First-principles data

Measurements on LiTaO3 (R3c) find a volume of 10.57 Å³/atom (293 K, diffraction).
Q: What does SevenNet-0 (machine-learned potential) give for ferroelectric lithium tantalate (space group R3c)?
A: The mean atomic volume is 10.9 Å³ per atom.